| Crystal | Space group | System | Method | Remark | Result | measured |
|---|---|---|---|---|---|---|
| Si3C | P-4m2 | - | DFT (PBE) | - | density of states within about 0.2 eV of the Fermi energy 0.123 states/eV per atom | - |
| Pb3C5 | P3m1 | - | DFT (PBE) | - | theoretical electronic band gap 0.00 eV | - |
| cubic perovskite cesium tin fluoride | - | - | PBE+D3(BJ) | - | theoretical electronic band gap 1.50 eV | - |
| ordered In0.75Ga0.25Te | P3m1 | biaxially strained by -1% in the (0001) plane | r2SCAN+D3(BJ) | - | lattice parameter a 4.210 Å; lattice parameter c 17.72 Å; crystal density 5.645 g/cc; average nearest-neighbor distance ⟨dNN⟩ 2.743 Å; shortest Ga–X distance (X in the first shell) 2.608 Å; maximum first-shell bond length around gallium 2.712 Å | - |
| CuNa4KSb2 | R-3m | - | DFT (PBEsol) | - | cell volume per atom 27.7 Å3/atom | - |
| ZrSnTe4 | - | sheet | hybrid DFT (HSE06) | doubtful: this k-mesh is coarse for a metal | vacuum work function 5.51 eV | - |
| GaInSc2O6 | Cm | - | SevenNet-0 (machine-learned potential) | - | cell volume per atom 13.1 Å3/atom | - |
| ordered CdS0.5Se0.5 | P-4m2 | biaxially strained by +3% in the (110) plane | DFT (PBE) | - | strain component in the direction normal to (110) -4.312 % | - |
| ZrHfSi2O8 | C222 | - | DFT (r2SCAN) | doubtful | electron band mass 1.26 m₀ | - |
| Ga4Br7 | R-3m | - | DFT (PBEsol) | - | formation energy from the elements -0.77 eV atom⁻¹ | - |
| titanium | I4/mmm | - | GFN1-xTB (tight binding) | - | cell volume per atom 18.5 Å3/atom | Ti (P63/mmc): volume = 17.66 Å³/atom (diffraction) |
| Pb4InCo4 | Fmmm | - | DFT (PBE) | - | magnetization M 0.08 μB per atom | - |
| SnGeS2Se2 | - | sheet, uniaxially strained by +2% along a shortest lattice vector | HSE06@PBE | - | theoretical electronic band gap 0.96 eV | - |
| CoTi2TaSi4 | Pmmm | - | MS2 | - | density of states within about 0.2 eV of the Fermi energy 0.756 states/eV per atom | - |
| silver | R-3m | - | EAM (force field) | - | cell volume per atom 17.0 Å3/atom | Ag (Fm-3m): volume = 17.06 Å³/atom (diffraction) |
| fcc cobalt | - | - | LDA (VWN) | - | magnetization M 1.60 μB per atom | saturation moment per atom = 1.7 μB (fcc, approximate value) |
| Ta3Hf2C5 | C2/m | - | PET-MAD-S 1.6 (machine-learned potential) | without LO-TO splitting | ω_max(Γ) 613 cm-1 | - |
| PbZrBa2O6 | P4/mmm | - | DFT (PBE) | doubtful: the gap is so narrow that the bands may be inverted | electron band mass 0.18 m₀ | - |
| PtZrGe2 | Pmn2_1 | biaxially strained by +3.6% in the (010) plane | rSCAN | - | density of states within about 0.2 eV of the Fermi energy 0.382 states/eV per atom | - |
| Cs2ZrPAs | Immm | - | DFT (PBEsol) | doubtful: it relaxed to a cell whose proportions differ from the given one's by over 8% | formation energy from the elements -0.26 eV atom⁻¹ | - |
| Ni5Ru3Ge2Si2 | P3m1 | biaxially strained by +0.8% in the (0001) plane | DFT (PBEsol) | - | cell volume per atom 12.0 Å3/atom | - |
| Co2NiSi6 | Immm | - | PET-OMat-S (machine-learned potential) | - | cell volume per atom 12.9 Å3/atom | - |
| Ga4As3Bi | Pmm2 | biaxially strained by -0.75% in the (001) plane | DFT (r2SCAN) | - | maximum first-shell bond length around arsenic 2.487 Å; strain component in the direction normal to (001) 0.626 % | - |
| CrInZn2O5 | P6_3/mmc | - | DFT (r2SCAN) | - | maximum local spin moment 2.920 Bohr magnetons | - |
| MoWS2Se2 | P-6m2 | +0.75% uniaxial deformation along [1-100] | GFN1-xTB (tight binding) | - | theoretical electronic band gap 1.29 eV | MoWS2Se2 (alloy, P63/mmc): optical gap = 1.74 eV (nanostructure, UV-Vis absorbance) |
| VPBr | - | sheet | DFT (PBEsol) | - | density of states within about 0.2 eV of the Fermi energy 0.910 states/eV per atom; spin polarisation near the Fermi level -21.78 %; maximum local spin moment 0.198 Bohr magnetons | - |
| ordered Si0.75Ge0.25O2 | C2 | - | SevenNet-l3i5 (machine-learned potential) | - | formation energy from the elements -2.50 eV atom⁻¹ | - |
| CaFe2B2O7 | R-3c | - | DFT (r2SCAN) | - | magnetization M 0.00 μB per atom | - |
| ordered In0.25Al0.75N | P3m1 | - | DFT (PBEsol) | - | cell volume per atom 11.6 Å3/atom | - |
| In2GeSiO7 | Cm | - | DFT (r2SCAN) | doubtful | harmonic mean of the directional hole effective masses 2.226 m₀ | - |
| TiSn2Pb3O9 | Pm | (001) biaxial strain, ε∥ = +1.6%, ε⊥ = 0 | DFT (PBEsol) | - | electron band mass 0.45 m₀ | - |
| Ga4InP3As2 | R3m | biaxially strained by -1% in the (10-10) plane | DFT (PBEsol) | - | theoretical smallest valence-to-conduction band gap at the same k-point 0.707 eV | - |